Se10 Ta4 W1, Sb_{Ta} (site 4 of 4) in a sheet, 1/8 substitution by rMS-RPBEl → density of states within about 0.4 eV of the Fermi energy 0.423 states/eV per atom
LuNbO4 [C2/m], (001) surface, 20.2 Å film by DFT-r2SCAN → surface energy σ 1.13 J m-2
Rb2LiInF6 [Fm-3m], Sr substituting for Rb, 1 in 8 by r2SCAN+D3(BJ) → substitution energy E_sub -0.04 eV
α-NaVO3 [C2/c] by DFT-r2SCAN → lattice constant a 10.62 Å, unit-cell parameter b 9.419 Å, cell length c 5.880 Å; vs expt.: a = 10.543, b = 9.458, c = 5.876 Å (powder XRD, on the paper's own axes)
N1 Sc3 Zn1 [R-3c] by DFT-PBEsol → c44 58.07 GPa, ν_VRH 0.248, polycrystalline longitudinal sound velocity 6.818 km s⁻¹, polycrystalline shear wave velocity 3.945 km s⁻¹, θD from elastic constants 513.9 K
MgC2O4 [P21/c], Li substituting for Mg, 1 in 4 by DD-r2SCANH → calculated ε(lowest unoccupied) − ε(highest occupied) 4.191 eV, net spin magnetic moment per cell 1 μ_B, maximum site-projected spin moment 0.129 μ_B
Co12 P7 Zr2 [P-6], Te_{P} (site 1 of 3), 1/14 substitution by BEEF-vdW (remark: doubtful: the average over energy may be far from the value at the Fermi level itself, and can even change the other way) → spin polarization ratio near the Fermi energy -4.24 %
columbite-type SnO2, As_{O}, 1/16 substitution by DFT-HSE06 → calculated maximum bandgap in the neighbourhood of the Fermi energy 1.054 eV, calculated ε(lowest unoccupied) − ε(highest occupied) 0.000 eV; vs expt.: SnO2 (Pbcn): band gap = 3.74 eV (film, optical transmission)
Ba1 F4 Mg1(010) surface [Cmcm], 7.2 Å thick film by DFT-HSE06 → electron affinity χ 1.09 eV
Ca3 Mg1 N1 [Pm-3m], Fe_{Mg}, 1/8 substitution by DFT-r2SCAN → spin polarization ratio near the Fermi energy 2.35 %, net spin magnetic moment per cell 3.778 μ_B, maximum site-projected spin moment 3.660 μ_B
V2Sn3S10 [C2/m], sheet, 1 layer by rVV10 → maximum site-projected spin moment 0.949 μ_B
MnCo2Ge [Fm-3m], Lu substituting for Mn, 1 in 8 by DFT-PBEsol → density of states within about 0.4 eV of the Fermi energy 0.416 states/eV per atom, spin polarization ratio near the Fermi energy 58.60 %, net spin magnetic moment per cell 36 μ_B, maximum site-projected spin moment 3.068 μ_B
KHSe3 [P-1], (100) surface, 18.9 Å film by DFT-PBEsol → electron affinity χ 3.86 eV
Au2 Bi1 Sn1(100) surface [Pmmn], 6.6 Å thick film by r2SCAN+SOC (remark: doubtful: it includes the strain energy of another functional's geometry) → surface energy σ 0.62 J m-2
Ag1 Ni1 Ti4 [P4/mmm] by EAM (force field) → VRH shear modulus G 34.28 GPa, VRH Young's modulus 92.69 GPa, c11 141.8 GPa, c12 68.70 GPa, c13 99.46 GPa, c33 124.8 GPa
ScTeI [P3m1], neutral Te-on-I antisite, 27-atom cell by r2SCAN+D3(BJ) → average outward displacement of the defect's nearest neighbors -0.093 Å, largest displacement magnitude among host-lattice atoms 0.094 Å